At the GGA-PBEsol level, Zr5In (Cmmm, #65) shows a formation energy of -0.18 eV/atom. At the GGA-PBEsol level, TaRuCoAl (Pmmm, #47) shows a bulk modulus of 229 GPa. At the r²SCAN level, Sc5Cu4Al (P4/mmm) shows a volume of 17.5 Å³/atom. At the HSE level, Cd3ZnSSe3 (P3m1, #156) ([1-100] axis strained uniaxially by +0.75%) shows a mean transverse strain of -0.255 %. At the vdW-DF3-opt2 level, octafluoronaphthalene (C10F8) shows a calculated smallest direct gap of 2.923 eV. According to r2SCAN+D3(BJ), Hf3ZrS8 (R-3m) (+2.4% uniaxial strain along [1-100]) has an electron effective mass of 0.48 m_e. In experiments on C18H8N4O2 (C2/m) at ambient pressure, the volume is 10.04 Å³/atom (296 K, diffraction). At the r2SCAN+D3(BJ) level, C18H8N4O2 (C2/m, #12) (at 0.5 gigapascals) shows a volume of 9.3 Å³/atom. According to vdW-DF, tetragonal Sr3Ru2O7 has a magnetic moment of 0.29 μB/atom. At the rVV10 level, C3H6NSb (C2/c) shows a lowest optical phonon at the zone centre (negative if imaginary) of 23.85 cm⁻¹. According to vdW-DF-cx, C16H14IN3O2 (P1, #1) (remark: doubtful) has a hole mass (harmonic mean over directions) of 5.804 m_e. At the GGA-PBEsol level, Sb2InSn (P4/mmm, #123) ((001) biaxial strain, ε = -1%) (remark: doubtful: the k-mesh, or the interpolation on it, may be too coarse) shows a density of states within about 0.2 eV of the Fermi level of 0.507 states/eV per atom and a mean Fermi velocity of 8.674 10⁵ m/s. When SiS2 (I-42d) is measured, the volume is 21.34 Å³/atom (diffraction). At the LDA level, CdI2-type SiS2 shows a volume of 17.4 Å³/atom. At the HSE level, ZnCdTe2 (P-4m2, #115) ([110] axis strained uniaxially by -3%) shows a calculated band gap of 1.69 eV. According to r2SCAN+rVV10, In2B2N3P (R3m, #160) has a lattice constant a of 2.871 Å, a lattice constant c of 39.56 Å, a density of 5.721 g/cm³ and a mean distance to the nearest neighbour of 1.810 Å. According to HSE, ZrMnZn3Hg (R3m) (+2.4% uniaxial strain along [0001], other dimensions held) has a density of states within about 0.2 eV of the Fermi level of 0.624 states/eV per atom, a spin polarisation near the Fermi level of -29.01 % and a largest spin moment on one atom of 4.180 μB. According to SCAN, LiMgFeO3 (Imm2) has an electron effective mass of 3.22 m_e.